## ordered Ge0.5Si0.5O2 (Cmmm, no. 65)
LDA results
remark: without LO-TO splitting
highest zone-center phonon: 901 cm-1

## GeSb2Se4 (I-4m2, no. 119)
MACE-MPA-0 (machine-learned potential) results
remark: without LO-TO splitting
highest zone-center phonon: 142 cm-1

## ordered CdSe0.5Te0.5 (P-4m2, no. 115), -2.4% biaxial strain in the (001) plane, other dimensions held
PBE+SOC results
remark: without LO-TO splitting
highest zone-center phonon: 183 cm-1

## ordered Sn0.25Ge0.375Si0.375 (Cm, no. 8)
PET-MAD-S 1.6 (machine-learned potential) results
remark: without LO-TO splitting
highest zone-center phonon: 449 cm-1

## ordered Mg0.75Zn0.25O (Cmmm, no. 65)
PBE+D3(BJ) results
remark: without LO-TO splitting
highest zone-center phonon: 559 cm-1

## GeS (R3m, no. 160)
PBE results
remark: without LO-TO splitting
highest zone-center phonon: 207 cm-1

## LaB2 (P6/mmm, no. 191), +3% biaxial strain in the (11-20) plane, other dimensions held
PBEsol results
remark: without LO-TO splitting
highest zone-center phonon: 578 cm-1

## AlN
r²SCAN results
remark: without LO-TO splitting
highest zone-center phonon: 740 cm-1
observed: AlN (F-43m): highest zone-centre phonon 646 cm⁻¹ (film, infrared spectroscopic ellipsometry)

## TiSi (Cmmm, no. 65), +3% biaxial strain in the (010) plane
PBEsol results
remark: without LO-TO splitting
highest zone-center phonon: 339 cm-1

## Cd2Mg2S3Te (P3m1)
PET-OMat-S (machine-learned potential) results
remark: without LO-TO splitting
highest zone-center phonon: 337 cm-1

## InSb, +2% biaxial strain in the (111) plane, other dimensions held
PBE results
remark: without LO-TO splitting
highest zone-center phonon: 159 cm-1
observed: unstrained InSb (F-43m): highest zone-centre phonon 179.5 cm⁻¹ (300 K, THz-TDS and far-FTIR reflectivity)

## Ti2IrCu (P21/m, no. 11)
PET-OMat-S (machine-learned potential) results
remark: without LO-TO splitting
highest zone-center phonon: 282 cm-1

## CdInAlO4 (R3m, no. 160), on the lattice of MgInAlO4
PBEsol+U results
remark: without LO-TO splitting
highest zone-center phonon: 828 cm-1

## InLi3O2 (R-3m, no. 166), at 7.5 GPa
PET-OMat-S (machine-learned potential) results
remark: without LO-TO splitting
highest zone-center phonon: 887 cm-1

## ordered Ga0.5Al0.5N (Pmc21, no. 26), -2% uniaxial strain along [010]
r²SCAN results
remark: without LO-TO splitting
highest zone-center phonon: 744 cm-1

## Ba2SrTi3O9 (Cmmm, no. 65)
MACE-MPA-0 (machine-learned potential) results
remark: without LO-TO splitting
highest zone-center phonon: 733 cm-1

## SrAl2Te4 (I422, no. 97), on the lattice of BaAl2Te4
PBEsol results
remark: without LO-TO splitting
highest zone-center phonon: 340 cm-1

## ThSb2 (P4/nmm)
r²SCAN results
remark: without LO-TO splitting
highest zone-center phonon: 138 cm-1

## AlAs, -1% biaxial strain in the (001) plane
PBE+D3 results
remark: without LO-TO splitting
highest zone-center phonon: 364 cm-1
observed: unstrained AlAs (zinc blende, F-43m): highest zone-centre phonon 363 cm⁻¹ (Raman)

## SnGe3S4 (Cmmm)
PET-OMat-S (machine-learned potential) results
remark: without LO-TO splitting
highest zone-center phonon: 230 cm-1

## Al6P5N (P31m, no. 157)
PET-OMAD-S (machine-learned potential) results
remark: without LO-TO splitting
highest zone-center phonon: 593 cm-1

## Ti5MoC6 (C2/m, no. 12)
PBE results
remark: without LO-TO splitting
highest zone-center phonon: 722 cm-1

## Rb4GaTaF12 (P-3m1, no. 164)
PBEsol results
remark: without LO-TO splitting
highest zone-center phonon: 672 cm-1

## Rb2PtGe2 (P-3m1, no. 164)
PBE results
remark: without LO-TO splitting
highest zone-center phonon: 380 cm-1

## NaSrP (P-62m, no. 189)
PBE results
remark: without LO-TO splitting
highest zone-center phonon: 236 cm-1

## cubic perovskite KMgF3 (Pm-3m), +0.5% biaxial strain in the (110) plane
RPBE results
remark: without LO-TO splitting
highest zone-center phonon: 375 cm-1
observed: unstrained KMgF3 (cubic perovskite, Pm-3m): highest zone-centre phonon 498 cm⁻¹ (highest of three infrared-active f1u modes, infrared absorption)

## CaF2-type CoSi2, -1.5% biaxial strain in the (001) plane
PET-OMat-S (machine-learned potential) results
remark: without LO-TO splitting
highest zone-center phonon: 344 cm-1

## TaRuCo2 (P4/mmm, no. 123), +1.8% shear strain between [110] and [001]
PBE results
remark: without LO-TO splitting
highest zone-center phonon: 234 cm-1

## Ge3C5 (P-43m, no. 215)
PBEsol results
remark: without LO-TO splitting
highest zone-center phonon: 835 cm-1

## 3R-ScCuO2, at 3 GPa
PBEsol results
remark: without LO-TO splitting
highest zone-center phonon: 709 cm-1

## Ba3ZrSn2O9 (Cmmm, no. 65)
SevenNet-0 (machine-learned potential) results
remark: without LO-TO splitting
highest zone-center phonon: 711 cm-1

## PtSi (F-43m, no. 216), at 12 GPa
PET-OMat-S (machine-learned potential) results
remark: without LO-TO splitting
highest zone-center phonon: 406 cm-1